Calculated properties

compound, symmetry, system, method, remark, result, expt.
Ba3SiSe2S2O, Cm, -, r2SCAN+D3(BJ)-ATM, -, highest zone-center phonon frequency of the computed cell 884.2 cm-1; ΔH_mix relative to Ba₃SiS₄O (R3m) and Ba₃SiSe₄O (R3m) -4.777 meV atom⁻¹, -
MgSnPbTe₃, No. 44, -, r²SCAN, -, volume 31.4 Å³/atom, -
Cs4OBrI, I4mm, -, HSE06, -, volume 46.4 Å³/atom, -
TiC, No. 187, -, PET-OMat-S (machine-learned potential), -, volume 10.8 Å³/atom, TiC (Fm-3m): volume = 10.13 Å³/atom (diffraction)
Mg₂ZnCdTi₂O₈, No. 44, -, r²SCAN, -, CBM effective mass 0.94 m0, -
MgCdHgZnTe₄, No. 6, -, MACE-MPA-0 (machine-learned potential), without LO-TO splitting, highest-frequency Γ mode without LO–TO splitting 224 cm-1, -
HfTiMoZn, No. 99, -, PBEsol, -, basal-plane ρe-ph at 300 K 27.08 μΩ·cm; 300 K lattice-scattering resistivity along c 43.91 μΩ·cm; electron-phonon interaction constant lambda 0.569; electronic MFP λe (T = 300 K) 3.533 nm, -
SnHgS2, P3m1, -, SCAN+rVV10, -, harmonic mean of the directional hole effective masses 0.535 m0, -
hcp Co, -, -1% uniaxial strain parallel to [11̄00], PET-OMat-S (machine-learned potential), -, strain energy 0.843 meV atom⁻¹; σ_uniaxial (tensile > 0) -2.506 GPa, -
RuCu, P4/nmm, -, r²SCAN, -, density of states within about 0.2 eV of the Fermi energy 0.817 states/eV per atom; average Fermi velocity 4.487 10⁵ m/s; direction-averaged Drude plasma frequency 6.458 eV; in-plane Drude plasma frequency 7.141 eV; unscreened plasma frequency along c 4.812 eV; direction-averaged ρλ 6.244 10⁻¹⁶ Ω m², -
BaCuGa, No. 187, -, r²SCAN, without LO-TO splitting, highest-frequency Γ mode without LO–TO splitting 159 cm-1, -
SnSiGe₂, No. 160, -, rev-vdW-DF2, -, calculated Eg 0.00 eV, -
PbGe₇, No. 146, -, PBEsol, -, density of states within about 0.2 eV of the Fermi energy 0.304 states/eV per atom; isotropic shear modulus μ (Hill approximation) 29.36 GPa; Young's modulus E in the Hill approximation 73.64 GPa; single-crystal elastic constant C11 79.64 GPa; single-crystal elastic constant C12 23.67 GPa; single-crystal elastic constant C13 35.31 GPa, -
Mo₂RhAl₉, No. 149, -, PET-MAD-S 1.6 (machine-learned potential), -, frequency of the lowest Γ-point optical mode (negative values denote imaginary frequencies) 110.7 cm-1, -
elpasolite NaK₂AlF₆, -, -, HSE06, -, E_form -3.33 eV/atom, -
NiAl, Pmmn, -, MS-PBEl, -, density of states within about 0.4 eV of the Fermi energy 0.442 states/eV per atom, -
PbTe₃, No. 123, -, LDA, -, bulk modulus B 53 GPa, -
Zr2PdAu, P4/mmm, -, PET-MAD-S 1.6 (machine-learned potential), -, single-crystal elastic constant C11 143.8 GPa; single-crystal elastic constant C12 78.38 GPa; single-crystal elastic constant C13 123.2 GPa; single-crystal elastic constant C33 194.7 GPa; single-crystal elastic constant C44 60.32 GPa, -
SrHgSn, P63mc, -, HSE06, without LO-TO splitting, highest-frequency Γ mode without LO–TO splitting 139 cm-1, -
TiV2WN4, P3m1, on the lattice of TiTa2WN4, HSE06, -, density of states within about 0.2 eV of the Fermi energy 0.182 states/eV per atom, -
CaZn₇O₈, No. 156, -, SevenNet-l3i5 (machine-learned potential), -, volume 13.0 Å³/atom, -
NbVN₂, No. 25, "SL with (m, n) = (1, 1)", AM05, -, density of states within about 0.4 eV of the Fermi energy 0.191 states/eV per atom, -
Ba₂Sb₂Se₅, No. 14, -, MACE-MPA-0 (machine-learned potential), -, frequency of the lowest Γ-point optical mode (negative values denote imaginary frequencies) -70.49 cm-1, -
TaTi2SiC4, P3m1, -2.4% uniaxial strain along [0001], HSEsol, -, density of states within about 0.2 eV of the Fermi energy 0.187 states/eV per atom; strain energy 4.739 meV atom⁻¹; σ_uniaxial (tensile > 0) -4.900 GPa, -
Sr2P2O7, C2/m, -, PBEsol, -, frequency of the lowest Γ-point optical mode (negative values denote imaginary frequencies) 52.60 cm-1; ⟨ε∞⟩ 2.733; zero-frequency electronic refractive index (directional average) 1.653, -
Mg₃PBr₃, No. 6, -, vdW-DF2, -, Debye temperature from elastic constants 201.8 K, -
TiTaN₂, No. 59, -, PET-OMat-S (machine-learned potential), without LO-TO splitting, highest-frequency Γ mode without LO–TO splitting 660 cm-1, -
BaNiSn3, I4mm, "+2% biaxial strain in the (001) plane, other dimensions held", r²SCAN, without LO-TO splitting, highest-frequency Γ mode without LO–TO splitting 178 cm-1, -
CuHg₂AlSe₄, No. 82, -, LDA, -, volume 24.2 Å³/atom, -
YSc₂InN₄, No. 111, -, r²SCAN, -, CBM effective mass 0.31 m0, -
Hg₆SeTe₅, No. 156, lattice parameters set to Cd₆SeTe₅ values, HSE06, -, calculated Eg 0.00 eV, -
LiZrRhSi, F-43m, -, PBEsol, -, calculated Eg (direct) 1.921 eV, -